DFT results

Experimentally, Ba4Ga4SnSe12 (P-421c) has a volume of 28.69 Å³/atom (153 K, diffraction). With r²SCAN+rVV10, we obtain for Ba$_4$Ga$_4$SnSe$_{12}$ (P$\bar{4}$2$_1$c) a cell volume per atom of 28.8 A^3/atom. With DFT (r2SCAN), we obtain for Zr$_2$I$_3$Br (Pmn2$_1$) a D$_{calc}$ of 5.46 g/cc, a decomposition energy (negative if stable) of 9 meV per atom and a cohesive energy E$_c$ of 3.89 eV atom⁻¹. Calculations on a (310) slab of In$_3$AlAs$_4$ (P$\bar{4}$3m) with r²SCAN+rVV10 (remark: perhaps lowered by a distortion) yield a surface energy per unit area of 0.95 J m-2. Calculations on Cd$_2$Sn$_2$Sb$_3$P (C2) with r²SCAN+rVV10 yield a D$_{calc}$ of 5.59 g/cc, a decomposition energy (negative if stable) of 17 meV per atom and a cohesive energy E$_c$ of 2.73 eV atom⁻¹. Calculations on Ag$_{40}$SnSi$_7$O$_{32}$ (Cm) with HSEsol yield a net spin moment of 0.00 μB per atom. With DFT (r2SCAN), we obtain for Sr$_2$MgAg$_2$ (P4/mbm) a K$_0$ of 32 GPa. With DFT (r2SCAN), we obtain for ZrIn$_3$ (I4/mmm) a shear modulus G of 50 GPa and a Young modulus of 126 GPa. With DFT-PBEsol, we obtain for ε-dititanium nitride (P4$_2$/mnm) a K$_0$ of 220 GPa. Measurements on SiB6 (orthorhombic, Pnnm) find a density of 2.43 g/cm³ (300 K, pycnometric). Calculations on SiB6 (R-3m) with DFT (r2SCAN) yield a D$_{calc}$ of 2.38 g/cc, a decomposition energy (negative if stable) of 70 meV per atom, a cohesive energy E$_c$ of 5.90 eV atom⁻¹ and a density of states at the Fermi level of 0.21 per eV per atom. With DFT (r2SCAN), we obtain for a (312) slab of V$_6$AuAl (Pm$\bar{3}$) a work function φ of 3.92 eV. Calculations on BaAs2P (C2/m) with G₀W₀@r²SCAN (with r²SCAN's spin-orbit coupling added) yield a calculated direct QP gap (G₀W₀+SOC) of 1.64 eV and a lowest direct bandgap relative to the fundamental bandgap (one-shot GW with spin-orbit interaction) of 0.50 eV. With DFT (r2SCAN), we obtain for Sm$_3$Cu$_4$Ge$_4$ (Immm) (remark: 4f moments left out) a net spin moment of 0.00 μB per atom. Calculations on Ca$_2$CuGa (P2$_1$/m) with r²SCAN+rVV10 yield a D$_{calc}$ of 3.57 g/cc, a decomposition energy (negative if stable) of 38 meV per atom, a cohesive energy E$_c$ of 3.19 eV atom⁻¹ and a density of states at the Fermi level of 0.51 per eV per atom. With DFT (r2SCAN), we obtain for Y$_{12}$Ni$_6$Ag (Im$\bar{3}$) a net spin moment of 0.19 μB per atom. With DFT (r2SCAN), we obtain for anti-Th3P4-type La$_4$Bi$_3$ a D$_{calc}$ of 8.05 g/cc, a decomposition energy (negative if stable) of 24 meV per atom, a cohesive energy E$_c$ of 4.34 eV atom⁻¹ and a density of states at the Fermi level of 0.59 per eV per atom. Calculations on the (41-50) surface of TcFe12 (R-3) with DFT (r2SCAN) yield a surface energy per unit area of 2.59 J m-2.